Simulation summary

cubic calcium zirconium oxide (Pm-3m) / PBE / lattice constant a 4.136 Å; vs measured: a = 4.02 Å (diffraction)
dicobalt boride (I4/mcm) / BLYP / lattice constant a 4.992 Å / c 4.380 Å; vs measured: a = 5.016, c = 4.22 Å (CuAl2 type, X-ray powder diffraction)
Ba3NiSb2O9 (P63mc) / PBE+U (remark: in its own antiferromagnetic order) / net magnetization 0.00 μ_B/atom
cesium manganese tribromide (P63/mmc) / LAK / Mn spin magnetic moment m_s 4.52 μB; vs measured: ordered moment = 3.5 μB (CsNiCl3 type, for Mn, 4.5 K)
KDP-type ADA / r²SCAN+D3 (remark: of the electrons alone, at long wavelengths) / index of refraction (n) 1.58 / birefringence 0.0902; vs measured: refractive index = 1.5766 (at 589 nm, in the basal plane, 298 K)
cubic zirconium mononitride / RPBE / atomic volume 12.3 Å^3/atom; vs measured: volume = 11.99 Å³/atom (diffraction)
dolomite (calcium magnesium dicarbonate) / PBEsol / single-crystal elastic constant C33 110 GPa / single-crystal elastic constant C44 40.2 GPa / single-crystal elastic constant C66 65.9 GPa; vs measured: C33 = 112.8 GPa (ultrasonic), C44 = 39.8 GPa (ultrasonic)
1T-ZrSe2 (P-3m1) / HSE06+D3 / lattice constant a 3.722 Å / c 5.940 Å; vs measured: a = 3.79, c = 6.18 Å (CdI2 type)
theta-Fe4Al13 / LAK (remark: in its own antiferromagnetic order) / net magnetization 0.00 μ_B/atom
Ti2Ga (P63/mmc) / HSE06+D3 / atomic volume 15.2 Å^3/atom; vs measured: volume = 16.15 Å³/atom (diffraction)
antifluorite diberyllium carbide / PBE0 / calculated band gap E_g 2.61 eV
Na2SrGeS4 (R3c) / r²SCAN+D3 / lattice constant a 23.423 Å / c 6.899 Å; vs measured: a = 23.543, c = 6.946 Å (296 K, diffraction)
Bi12TiO20 (I23) / r²SCAN0 / calculated smallest valence-to-conduction band separation at the same k-point 5.04 eV
cubic spinel cadmium indium oxide, on the r2SCAN structure / G₀W₀@HSE06 / calculated band gap E_g 3.26 eV
Sr2ZnSn2OS6 (P-421m) / HSEsol / formation energy -1.36 eV atom⁻¹
gamma-Ge3N4 (Fd-3m) / PBE / formation energy 0.10 eV atom⁻¹; vs measured: Ge3N4 (phase not stated): formation enthalpy = -15.1 kcal/mol (298 K)
manganese aluminum oxide spinel (Fd-3m) / optB88-vdW / single-crystal elastic constant C33 263 GPa / single-crystal elastic constant C44 93.9 GPa / single-crystal elastic constant C66 93.9 GPa; vs measured: C44 = 124.9 GPa (single crystal, Brillouin scattering)
alpha-sodium metathioantimonite / BEEF-vdW / formation energy -0.73 eV atom⁻¹
Sr2(VO)3(SeO3)5 (Pnma) / RPBE (remark: it relaxed far from the starting structure) / formation energy -1.54 eV atom⁻¹
half-Heusler LuPtBi (F-43m) / r2SCAN / crystal cohesive energy 5.19 eV atom⁻¹
brucite (magnesium dihydroxide) / PBEsol / electronic dielectric constant 2.73; vs measured: electronic permittivity = 2.5 (brucite, single crystal, along c, square of measured refractive index)
dysprosium sesquisulfide (Pnma) / PBEsol / lattice constant a 7.184 Å / lattice parameter b 3.839 Å / c 14.961 Å; vs measured: a = 10.609, b = 3.864, c = 10.429 Å (diffraction, on the paper's own axes)
P-phase NaNbO3 (Pbcm) / HSE06 / atomic volume 11.8 Å^3/atom; vs measured: volume = 11.88 Å³/atom (diffraction)
A15 trichromium silicide / vdW-DF-cx / single-crystal elastic constant C33 512 GPa / single-crystal elastic constant C44 149 GPa / single-crystal elastic constant C66 149 GPa; vs measured: C44 = 128.7 GPa (single crystal, ultrasonic wave speeds)
magnesium dibromide (P-3m1) / r²SCAN+D3 / lattice constant a 3.827 Å / c 6.271 Å; vs measured: a = 3.815 Å (CdI2 type)
CdCl2-type cobalt dichloride / PBEsol+U (remark: on the crystal relaxed again in that, with a U of 3.32 eV on Co; relaxed again to a c axis 7% longer than its ground state's) / electronic dielectric constant 3.62
dipotassium peroxide (Cmce) / BEEF-vdW / calculated band gap E_g 2.34 eV
CeRh3 (Pm-3m) / vdW-DF3-opt2 / atomic volume 16.4 Å^3/atom; vs measured: volume = 16.28 Å³/atom (diffraction)
Li2In2GeSe6 (Cc) / PBE / calculated smallest valence-to-conduction band separation at the same k-point 1.19 eV; vs measured: band gap = 2.3 eV (powder)
chromium trifluoride (R-3c) / LAK / lattice constant a 4.923 Å / c 13.366 Å; vs measured: a = 4.989, c = 13.219 Å (VF3 type)
zircon-type erbium orthophosphate / r2SCAN (remark: the highest polar mode's) / TO phonon frequency at Γ 1061 cm^-1
SrBi2O6 (P-31m) / r²SCAN0 / formation energy -1.40 eV atom⁻¹